{"formula": "NaScSbBr7", "sg": "P-1", "xc": "r2SCAN+rVV10", "enthalpy of formation [eV atom⁻¹]": -1.38}
{"formula": "Rb2PtBr5", "sg": "P4/mmm", "xc": "r2SCAN+rVV10", "enthalpy of formation [eV atom⁻¹]": -1.21}
{"formula": "Cs2NiSb2", "sg": "I4/mmm", "xc": "r²SCAN", "enthalpy of formation [eV atom⁻¹]": -0.35}
{"formula": "MgFe3B8O16", "sg": "C2", "xc": "r2SCAN+U", "enthalpy of formation [eV atom⁻¹]": -2.45}
{"formula": "CsCl-type LaAg", "sg": "Pm-3m", "xc": "GGA-PBE", "enthalpy of formation [eV atom⁻¹]": -0.27}
{"formula": "Cu2ZnSiS4", "sg": "Pmn2_1", "xc": "r2SCAN+rVV10", "enthalpy of formation [eV atom⁻¹]": -0.68}
{"formula": "Y5Rh4C8Cl2", "sg": "Amm2", "xc": "GGA-PBE", "enthalpy of formation [eV atom⁻¹]": -0.60}
{"formula": "L12 Fe3Ga", "sg": "Pm-3m", "xc": "GGA-PBE", "enthalpy of formation [eV atom⁻¹]": -0.13}
{"formula": "CeCoGa", "sg": "P-62m", "xc": "GGA-PBE", "enthalpy of formation [eV atom⁻¹]": -0.49}
{"formula": "Tl2VOF5", "sg": "Imm2", "xc": "r2SCAN+rVV10", "enthalpy of formation [eV atom⁻¹]": -2.48}
{"formula": "double perovskite Rb2NaInF6", "xc": "r²SCAN", "enthalpy of formation [eV atom⁻¹]": -3.02}
{"formula": "PaOF3", "sg": "Cmmm", "xc": "r2SCAN+rVV10", "enthalpy of formation [eV atom⁻¹]": -3.94}
{"formula": "NbTeBr3", "sg": "P-1", "xc": "r2SCAN+rVV10", "enthalpy of formation [eV atom⁻¹]": -0.84}
{"formula": "HAsOBr2", "sg": "P-1", "xc": "r2SCAN+D4", "enthalpy of formation [eV atom⁻¹]": -0.76}
{"formula": "CsRbPa2Se6", "sg": "Fm-3m", "xc": "r²SCAN", "enthalpy of formation [eV atom⁻¹]": -1.64}
{"formula": "LuCoGe3", "sg": "Cmmm", "xc": "r²SCAN", "enthalpy of formation [eV atom⁻¹]": -0.43}
{"formula": "Mg3Pd", "sg": "Cmcm", "xc": "GGA-PBE", "enthalpy of formation [eV atom⁻¹]": -0.40}
{"formula": "FeF2", "sg": "C2/m", "xc": "r²SCAN", "enthalpy of formation [eV atom⁻¹]": -2.33, "expt.": "FeF2 (P42/mnm): formation enthalpy = -711.3 kJ/mol (298 K)"}
{"formula": "Nb2OsB2", "sg": "P4/mnc", "xc": "r²SCAN", "enthalpy of formation [eV atom⁻¹]": -0.67}
{"formula": "NiWO4", "sg": "P-42_1m", "xc": "r2SCAN+U", "enthalpy of formation [eV atom⁻¹]": -1.90, "expt.": "NiWO4 (P2/c): formation enthalpy = -1127 kJ/mol"}
{"formula": "TlAgCdSe2", "sg": "Pnma", "xc": "r2SCAN+rVV10", "enthalpy of formation [eV atom⁻¹]": -0.42}
{"formula": "NaInF4", "sg": "P1", "xc": "r²SCAN", "enthalpy of formation [eV atom⁻¹]": -2.87}
{"formula": "LiYS2", "sg": "C2/m", "xc": "HSE", "enthalpy of formation [eV atom⁻¹]": -2.02}
{"formula": "NdRhAs", "sg": "I4_1md", "xc": "r²SCAN", "enthalpy of formation [eV atom⁻¹]": -1.24}